Calculated properties

Compound & Space group & System & Method & Remark & Result & expt. \\
\hline
orthorhombic ordered GaP$_{0.2}$As$_{0.8}$ & Imm2 & +3% (001) biaxial strain, out-of-plane dimension fixed & HSE06@PBE & - & calculated smallest direct gap 0.858 eV & unstrained GaP0.2As0.8 (alloy, F-43m): band gap = 1.65 eV (300 K, direct, electroreflectance) \\
tetragonal Pd$_8$Hf & I4/mmm & +2% uniaxial strain parallel to [001] & r2SCAN & - & calculated band gap 0.00 eV & - \\
LiLu2NbO6 & P21/c & -0.8% biaxial strain in the (010) plane & r2SCAN & - & energy relative to the unstrained cell 0.786 meV/atom; mean in-plane stress, positive in tension -1.371 GPa & - \\
trigonal Mo$_3$NbSe$_7$Te & P3m1 & - & optB88-vdW & doubtful: it includes the strain energy of another functional's geometry & energy of formation -0.62 eV per atom & - \\
rhombohedral In$_7$NAs$_6$ & R3m & - & PET-OMat-S (machine-learned potential) & without LO-TO splitting & top optical phonon 473 cm⁻¹ & - \\
BaRh2O6 & P-31m & - & SevenNet-0 (machine-learned potential) & - & shear modulus (Hill average) 20.22 GPa; Young's modulus (Hill average) 56.11 GPa; elastic constant C11 119.6 GPa; elastic constant C12 87.47 GPa; elastic constant C13 60.78 GPa; elastic constant C33 101.1 GPa & - \\
monoclinic Nb$_3$Bi$_4$LiO$_{14}$ & C2/c & sheared by +3% between the [001] and [010] axes & HSE06 & - & mean electron mass 1.21 electron masses & - \\
epsilon-MoO$_3$ & - & sheared by +3% between the [100] and [010] axes & HSE06 & - & calculated band gap 3.18 eV & unstrained MoO3 (orthorhombic alpha-MoO3, Pnma): band gap = 3.2 eV \\
LiAgAl2Sn2Se8 & Imm2 & - & r2SCAN & - & energy of formation -0.72 eV per atom & - \\
monoclinic C$_6$H$_{11}$I$_3$N$_2$O & P2$_1$/c & pressurized to 2 GPa & PBEsol & - & longest distance from C to its first shell of neighbours 1.486 Å; change in volume -16.38 % & - \\
monoclinic NbTa$_2$TiS$_8$ & P2/m & - & r2SCAN+D3(BJ) & - & mean distance from the Nb site to its 6 nearest neighbours 2.477 Å & - \\
cubic Ag$_3$Pt & Pm$\bar{3}$m & - & SOGGA & - & energy of formation 0.02 eV per atom & - \\
tetragonal HoAs$_2$O$_4$I & P4/mmm & - & mBEEF & doubtful: it includes the strain energy of another functional's geometry & energy of formation -1.76 eV per atom & - \\
trigonal W$_3$VS$_3$Se$_5$ & P3m1 & - & rev-vdW-DF2 & - & energy of formation -0.74 eV per atom & - \\
monoclinic ordered Si$_{0.5}$Ge$_{2.5}$N$_4$ & Pm & - & HSE06 & - & calculated smallest direct gap 4.230 eV & - \\
trigonal Sn$_4$GeSi$_7$ & P3m1 & - & PET-OMat-S (machine-learned potential) & - & energy of formation 0.18 eV per atom & - \\